Calculated properties

Calculations on O₉Pb₃SnZr₂ in Pm with WC yield a calculated direct gap Eg,dir of 2.556 eV.
With GW (G0W0@PBEsol), we obtain for ordered In₀.₂₅Al₀.₇₅Sb in Pmm2 (-2.25% biaxial strain in the (100) plane) a calculated direct gap Eg,dir of 1.196 eV.
With DFT (PBEsol), we obtain for ordered Sn₀.₂Si₀.₈C in Imm2 (+1% biaxial strain in the (001) plane) a calculated direct gap Eg,dir of 0.908 eV.
Calculations on a sheet of Sb2Te3 (+1.5% biaxial strain in its plane) with hybrid DFT (HSE06) yield a calculated direct gap Eg,dir of 1.123 eV.
With DFT (PBE), we obtain for Ta3NbO10 in Pm (at 10 GPa) a calculated direct gap Eg,dir of 2.613 eV.
With DFT (PBEsol), we obtain for AlSe₃Y in R32 a calculated direct gap Eg,dir of 1.167 eV.
With HSE06@PBE, we obtain for CdCl₆PbRb₂ in P4/mmm (on the lattice of Cs2PbCdCl6) a calculated direct gap Eg,dir of 3.078 eV.
With GW (G0W0@PBE), we obtain for BiNaO₆Ti₂ in Cmm2 (at 4 GPa) a calculated direct gap Eg,dir of 4.020 eV. Experiment gives Na0.5Bi0.5TiO3 (alloy, R3c) at ambient pressure an optical gap of 3.03 eV (ceramic, direct-gap Tauc extrapolation, UV-visible Tauc plot).
With HSE06@PBE, we obtain for N₈Si₃Zr₃ in R3 a calculated direct gap Eg,dir of 3.856 eV.
Calculations on O₂Sn in P3₂21 with DFT (r2SCAN) yield a calculated direct gap Eg,dir of 2.431 eV. As measured, O2Sn (P42/mnm) has a band gap of 3.5 eV (n-type electrode).
Calculations on BaSrHfTiO6 in F-43m with r²SCANh yield a calculated direct gap Eg,dir of 3.794 eV.
With HSE06@PBE, we obtain for BaCa₂F₆ in P3̄m1 (+1.6% biaxial strain in the (0001) plane, other dimensions held) a calculated direct gap Eg,dir of 8.882 eV.
Calculations on ordered Ge₀.₂₅Sn₀.₇₅O in P4mm with vdW-DF-cx yield a calculated direct gap Eg,dir of 1.576 eV.
With HSE06@PBE, we obtain for Cd4Sn2SiGeO12 in R-3 a calculated direct gap Eg,dir of 2.459 eV.
With HSE06@PBE, we obtain for InAuS3 in Cc (+1.5% biaxial strain in the (001) plane, other dimensions held) a calculated direct gap Eg,dir of 2.429 eV.
Calculations on cubic AlLaO₃ in Pm3̄m (+3% uniaxial strain along [001], other dimensions held) with HSE06@PBE yield a calculated direct gap Eg,dir of 5.055 eV. As measured, unstrained AlLaO3 (R-3c) has a band gap of 5.6 eV (single crystal, optical measurement).
With GW (G0W0@PBEsol), we obtain for ordered In₀.₅Al₀.₅N in P3m1 (+1% biaxial strain in the (0001) plane) a calculated direct gap Eg,dir of 1.954 eV. Measurements on In0.5Al0.5N (alloy, wurtzite, P63mc) find an optical gap of 2.56 eV (film, sputtered on sapphire, degenerate n-type 10^20-10^21 cm-3, Burstein-Moss shifted).
With hybrid DFT (HSE06), we obtain for Ge3Si in P3m1 (+2.25% shear strain between [0001] and [11-20]) a calculated direct gap Eg,dir of 0.550 eV.
Calculations on BInN₂ in P3m1 with HSE06@PBE yield a calculated direct gap Eg,dir of 1.878 eV.
With DFT (PBE), we obtain for ordered CdTe₀.₅Se₀.₅ in P4̄m2 (-3% biaxial strain in the (001) plane) a calculated direct gap Eg,dir of 0.356 eV.
Calculations on calcite-type SrCO3 in R-3c with GLLB-SC yield a calculated direct gap Eg,dir of 8.665 eV.
Calculations on NaSbTe₂ in R3̄m (on the lattice of AgSbTe2) with DFT (r2SCAN) yield a calculated direct gap Eg,dir of 0.969 eV. As measured, unstrained NaSbTe2 (alloy, Fm-3m) has a band gap of 0.47 eV.
With GFN1-xTB (tight binding), we obtain for HfS₂Se₆Zr₃ in Pm (remark: doubtful: it relaxed to a cell whose proportions differ from the given one's by over 8%) a calculated direct gap Eg,dir of 0.115 eV.
With DFT (LDA), we obtain for matlockite-type BrFSr in P4/nmm (+3.6% shear strain between [001] and [110]) a calculated direct gap Eg,dir of 5.182 eV.